DFT results

| crystal | symmetry | case | observed | theory | remark | result |
|---|---|---|---|---|---|---|
| Co5Ga6 | Immm | - | - | r²SCAN | - | calculated band gap 0.00 eV |
| ScIn(101) surface | P4/mmm | - | - | r²SCAN | - | work function 4.05 eV |
| MgZn2N2(0001) surface | P-3m1 | - | - | r²SCAN+rVV10 | - | ionization energy 3.62 eV |
| wurtz-stannite Cu2ZnSiS4 | - | - | - | phonons at Γ and the response to a field (r²SCAN) | - | static permittivity, as AMSET was given it 8.8; polar phonon's effective energy 37 meV |
| cubic BN | - | - | - | r²SCAN | - | lattice thermal conductivity in its best direction at 300 K by the Boltzmann equation in r2SCAN 849.88 W/(m K) |
| InIrO4 | P21/c | - | - | r²SCAN | - | volume 11.8 Å³/atom |
| Ca3SnTe4 | R-3m | - | - | r²SCAN+rVV10 | - | net magnetic moment 0.00 μB/atom |
| Ca2Ga2SiO6(OH)2 | I-42m | - | Ca2Ga2SiO6(OH)2 (I-4): volume 11.89 Å³/atom (diffraction) | r²SCAN+rVV10 | - | volume 11.7 Å³/atom |
| NaTi8O13 | R-3 | - | - | r²SCAN | - | density 4.25 g/cm³; energy above competing phases 25 meV/atom; cohesive energy 6.53 eV/atom; states at Fermi level 0.36 per eV per atom |
| YNi5B2 | Immm | (121) surface, no spin | - | r²SCAN | - | surface energy 2.03 J/m2 |
| Cs4ZnP2 | R-3m | - | - | r²SCAN+U | - | shear modulus 6 GPa; Young's modulus 17 GPa |
| Zn3BeTe4 | P-43m | - | - | HSEsol | - | formation energy -0.55 eV/atom |
| Ta3AlC(130) surface | Cmcm | - | - | r²SCAN | - | surface energy 2.33 J/m2 |
| ScTi3N4 | Cmmm | - | - | anisotropic Eliashberg theory in PBEsol | - | superconducting temperature by anisotropic Eliashberg theory 5.3 K |
| zinc-blende GeSi | F-43m | temperature: 600, bands: hse06, doping: 19 | - | Boltzmann transport at a constant relaxation time (r²SCAN's bands fitted to HSE06's, with spin-orbit coupling) | - | Seebeck coefficient with 10¹⁹ electrons per cm³ at 600 K from the bands alone -400 μV/K; conductivity mass with 10¹⁹ electrons per cm³ at 600 K 0.31 mₑ; complexity factor with 10¹⁹ electrons per cm³ at 600 K 7.0; peak power factor with electrons at 600 K for 10 fs 44.0 μW/(cm K²); peak power factor with electrons at 600 K for 10 fs along the best axis 44.0 μW/(cm K²); ratio of the best axis's peak power factor with electrons at 600 K to the worst axis's at that doping 1.0 |
| SbCl3F2 | I-4 | - | - | HSE | - | calculated least direct gap 3.45 eV |
| AgCdAlTe3 | C2221 | - | - | HSE | - | calculated band gap 1.87 eV |
| NdNiSi2 | Cmcm | (131) surface, no spin | - | r²SCAN | - | surface energy 1.40 J/m2 |
| Zr8O2N3 | C2/m | - | - | Boltzmann equation in r²SCAN | without scattering by electrons; metallic, and in good metals electrons carry most of the heat; the lattice part leaves out scattering by electrons, so may be too high | electronic thermal conductivity by Wiedemann Franz at 300 K (r2SCAN) 9.10 W/(m K); ratio of the best direction's lattice thermal conductivity to the worst's at 300 K by the Boltzmann equation in r2SCAN 1.15; lattice thermal conductivity in its worst direction at 300 K by the Boltzmann equation in r2SCAN 13.30 W/(m K); mean lattice thermal conductivity in r2SCAN at 300 K 14.4 W/(m K) |
| double perovskite Sr2AlTaO6 | - | - | - | an optimally tuned hybrid (PBE-based) | - | tuned share of exact exchange at short range 27.2 %; spread of the Wannier function that it's tuned on 1.18 Å² |
| portlandite (Ca(OH)2) | - | - | - | HSE | - | calculated least direct gap 6.04 eV |
| AgCdGaTe3 | C2221 | - | - | r²SCAN+rVV10 | - | net magnetic moment 0.00 μB/atom |
| MgPtO3 | R-3 | - | - | r²SCAN | - | shear modulus 75 GPa; Young's modulus 198 GPa |
| Hf2C | Fd-3m | - | - | r²SCAN | - | bulk modulus 153 GPa |